First-principles data

Q: What does r²SCAN+rVV10 give for La<sub>4</sub>Ni<sub>2</sub>PdPt (Pmm2)?
A: The cell volume per atom is 23.8 Å³/atom.

Q: What does DFT-HSE06 give for Br<sub>2</sub>Cl<sub>4</sub>Rb<sub>2</sub>S (I4/mmm)?
A: The theoretical density is 3.097 g/cm^3, the ⟨d<sub>NN</sub>⟩ is 2.638 Å, the cell length a is 7.302 Å, the c-axis length is 10.15 Å and the average distance from the Rb site to its 12 nearest neighbors is 3.637 Å.

Q: What does DFT-r2SCAN give for Ta3BC3 (Imm2)?
A: The theoretical density is 13.28 g/cm^3, the ⟨d<sub>NN</sub>⟩ is 1.958 Å, the cell length a is 2.981 Å, the lattice constant b is 3.075 Å, the c-axis length is 16.08 Å and the avg. 1NN shell distance (Ta site) is 2.515 Å.

Task: estimate the r²SCAN+SOC result for K<sub>2</sub>PRb (Pm-3m).
Answer: mean density of states in a window of roughly ±0.4 eV centred on E<sub>F</sub> 0.447 states/eV per atom

Q: What does N12 give for C<sub>2</sub>SeTeTi<sub>4</sub> (P-6m2)?
A: The cell volume per atom is 13.5 Å³/atom.

Task: estimate the DFT-PBEsol result for Co4AgNi (P-6m2).
Answer: elastic stiffness constant C<sub>13</sub> 113.2 GPa, elastic stiffness constant C<sub>33</sub> 345.9 GPa, elastic stiffness constant C<sub>44</sub> 62.92 GPa, maximum atom-resolved spin moment 1.736 μB, Hill-averaged Poisson ratio 0.314 and aggregate compressional wave velocity V<sub>P</sub> 5.709 km s⁻¹

Q: What does DFT (LDA) give for Cl (chlorine) (Cmce) (at 1.5 GPa) (remark: doubtful: it relaxed to a cell whose proportions differ from the given one's by over 8%)?
A: The computed band-gap energy is 1.78 eV.

Task: estimate the DFT-r2SCAN result for C<sub>3</sub>Ge<sub>4</sub>Si (I-42m) (biaxially strained by +1.5% in the (100) plane).
Answer: cell volume per atom 14.4 Å³/atom

Task: estimate the DFT-PBEsol result for VZnHgGa (I4/mmm).
Answer: bulk modulus B<sub>0</sub> 127 GPa

Task: estimate the GW (G₀W₀@HSE06) result for As<sub>4</sub>B<sub>2</sub>GaIn (P1) (biaxially strained by +1.5% in the (001) plane).
Answer: computed band-gap energy 0.66 eV

Q: What does DFT (LDA) give for SrZrF<sub>6</sub> (strontium hexafluorozirconate) (Fm-3m) (remark: doubtful: it includes the strain energy of another functional's geometry)?
A: The ΔE<sub>f</sub> is -4.10 eV per atom.

Task: estimate the WC result for Br<sub>6</sub>Cd<sub>3</sub>HfSe<sub>2</sub> (P2<sub>1</sub>/c) (keeping the Hg<sub>3</sub>HfSe<sub>2</sub>Br<sub>6</sub> lattice).
Answer: computed band-gap energy 2.28 eV

Task: estimate the DFT-PBEsol result for Na<sub>2</sub>O (sodium oxide) (R-3m).
Answer: cell volume per atom 16.6 Å³/atom
In the lab, Na2O (Fm-3m) shows a volume of 14.25 Å³/atom (diffraction).

Task: estimate the DFT-HSE06 result for La2Au6Al (P-3m1).
Answer: ΔE<sub>f</sub> -0.69 eV per atom

Task: estimate the DFT-r2SCAN result for Mn<sub>2</sub>Se<sub>4</sub>Si (I-42m) (remark: doubtful: it relaxed to a cell whose proportions differ from the given one's by over 8%).
Answer: lowest zone-centre optic mode frequency (negative when imaginary) 59.82 cm-1

Q: What does DFT (LDA) give for Co<sub>3</sub>Ni<sub>5</sub> (I-4m2) (keeping the Rh<sub>3</sub>Ni<sub>5</sub> lattice)?
A: The mean density of states in a window of roughly ±0.2 eV centred on E<sub>F</sub> is 1.422 states/eV per atom, the spin polarisation near the Fermi level is -78.36 % and the maximum atom-resolved spin moment is 1.726 μB.

Task: estimate the optB88-vdW result for Na2CdZnF6 (Fm-3m) (remark: doubtful: the differences between the cells may be largely numerical noise or rounding).
Answer: bulk modulus B<sub>0</sub> 71 GPa

Task: estimate the SCAN result for MgPbSeTe (Pmn2<sub>1</sub>).
Answer: harmonic mean of the directional hole effective masses 0.445 mₑ

Q: What does PET-MAD-S 1.6+D3(BJ) (machine-learned potential) give for HgSSeZn (R3m) (biaxially strained by -3% in the (0001) plane)?
A: The lowest zone-centre optic mode frequency (negative when imaginary) is 23.77 cm-1.

Q: What does DFT-r2SCAN give for Ir<sub>2</sub>Si<sub>2</sub>Sr (I4/mmm) (+3% [100] uniaxial strain)?
A: The cell volume per atom is 18.1 Å³/atom.

Q: What does DFT (LDA) give for C2H6Hg2O6Se2 (C2/c) (at 6 GPa)?
A: The electron effective mass m* is 0.44 mₑ.

Q: What does r²SCANh give for CH3Cl3Sn (Pnma)?
A: The computed direct gap E<sub>g</sub>,dir is 5.025 eV.

Task: estimate the rVV10 result for C<sub>10</sub>H<sub>14</sub>N<sub>4</sub>O<sub>3</sub> (P-1) (remark: doubtful).
Answer: harmonic mean of the directional hole effective masses 7.356 mₑ

Task: estimate the DFT-HSE06 result for FTeY (P6<sub>3</sub>/mmc).
Answer: computed band-gap energy 1.17 eV

Q: What does DFT-r2SCAN give for MgPb<sub>2</sub>Se<sub>4</sub>Zn (Pm)?
A: The electron effective mass m* is 0.55 mₑ.

Q: What does HISS give for Cr4AgHgSe8 (F-43m) (spins tetrahedral)?
A: The magnetization M is 0.00 μB/atom.

Q: What does r²SCAN+D3(BJ) give for C20H13Br2N (P-1) (remark: doubtful)?
A: The electron effective mass m* is 5.35 mₑ.

Task: estimate the PET-MAD-S 1.6 (machine-learned potential) result for GeO<sub>6</sub>SiSn (P1) (biaxially strained by +2.4% in the (010) plane).
Answer: cell volume per atom 14.9 Å³/atom

Q: What does rVV10 give for C<sub>6</sub>H<sub>5</sub>ClN<sub>2</sub> (P-1)?
A: The ΔE<sub>f</sub> is -0.12 eV per atom.

Q: What does DFT-HSE06 give for Ni<sub>5</sub>V (C2/m) (keeping the TiNi<sub>5</sub> lattice)?
A: The computed band-gap energy is 0.00 eV.

Task: estimate the MACE-MPA-0 (machine-learned potential) result for AsO<sub>8</sub>Sc<sub>2</sub>V (I-4) (+1% [001] uniaxial strain).
Answer: energy relative to the unstrained structure 0.450 meV per atom and uniaxial stress (tension positive) 1.319 GPa

Q: What does MACE-MPA-0 (machine-learned potential) give for C<sub>3</sub>HfNb<sub>3</sub>Si (R3m) (remark: without LO-TO splitting)?
A: The ω<sub>max</sub>(Γ) is 622 cm-1.